We ran optB88-vdW on a neutral H interstitial in Pt3B [P2221] (32-atom cell) and found that its average DOS within approximately ±0.4 eV of the Fermi level is 0.431 states/eV per atom.
We ran DFT-PBEsol on Y2Co2Ga(100) [Cmmm] (film 5.6 angstroms in thickness) and found that its average DOS within approximately ±0.2 eV of the Fermi level is 1.024 states/eV per atom, its electron spin polarization in an energy window around EF is -23.44 % and its largest single-site spin moment (m_max) is 0.755 Bohr magnetons.
When a Ba substitutional on Ti (Ba_{Ti}) (site 2 of 2) in D024 TiPd3 [P63/mmc] (on 1 of 12 sublattice sites) is calculated with DFT-r2SCAN, the substitution energy E_sub is 1.9 eV.
We ran DFT-r2SCAN on ThIrSi3 [I4mm] and found that its average DOS within approximately ±0.4 eV of the Fermi level is 0.357 states/eV per atom.
We ran DFT-r2SCAN on a neutral Se vacancy defect (Vac_{Se}) (site 1 of 4) in Cd5HgSe4Te2 [Cm] (36 atoms per supercell) and found that its calculated largest gap near EF is 1.029 eV and its calculated highest occupied to lowest unoccupied eigenvalue gap is 1.029 eV.
We ran DFT-r2SCAN on a Ga substitutional on Ni (Ga_{Ni}) (next to 4 Ni, 4 Pd and 4 Pt) in FePtPd2Ni4 [Pmmm] (on 1 of 16 sublattice sites) and found that its substitution energy E_sub is -1.3 eV.
When Al3PAs2(100) [I-4m2] (film 4.0 angstroms in thickness) is calculated with DFT-PBEsol, the mean nearest-neighbour distance is 2.357 Å, the height difference between the highest and lowest nuclei in the film is 2.635 Å and the shortest nearest-neighbor distance is 2.295 Å.
When alpha-SnSe is calculated with rev-vdW-DF2, the calculated bandgap is 0.5 eV. In the lab, it shows a band gap of 0.89 eV (orthorhombic (GeS-type, Pnma), single crystal, 300 K, optical absorption).
When a neutral C antisite on the N site (C_{N}) (site 2 of 3) in Hf2Mo4CN5 [C2] (vs. pure elements, 36 atoms/cell) is calculated with DFT-r2SCAN, the defect formation enthalpy ΔHf is 1.3 eV.
When a neutral As vacancy (site 2 of 3) in Ga7P2As5 [I-4m2] (28-atom cell, from the pure elements) is calculated with r2SCAN+D3(BJ)-ATM (remark: doubtful: it includes the strain energy of another functional's geometry), the defect formation enthalpy ΔHf is 3.4 eV.
When SrSn2Te3 [Pmc21] is calculated with DFT-HSE06, the volume per atom is 34 Å³/atom.
When the (101) surface of Al4Si [I4/m] (13.5 Å film) is calculated with DFT-HSE06 (remark: doubtful: it includes the strain energy of another functional's geometry), the E_surf is 1.0 J/m^2.
We ran DFT-PBEsol on a neutral Zn vacancy (next to 3 S and 1 Se) in Be2Zn3S3Se2 [R3m] (70-atom cell) (remark: doubtful: the moment doesn't fit the electron count, so bands are partly filled on this k-mesh) and found that its calculated largest gap near EF is 2.118 eV and its calculated highest occupied to lowest unoccupied eigenvalue gap is 0.000 eV.
When Mo substituting for W in HfWTi2O8 [P-4m2] (1 in 4) is calculated with DFT-r2SCAN, the average DOS within approximately ±0.4 eV of the Fermi level is 0.195 states/eV per atom.
When FePdNi [I4mm] is calculated with DFT-PBEsol, the volume per atom is 12 Å³/atom.
We ran PET-MAD-S 1.6 (machine-learned potential) on Cs2Rb2OAt2 [I4/mmm] and found that its c44 is 3.92 GPa and its Poisson's ratio (Voigt–Reuss–Hill average) is 0.228.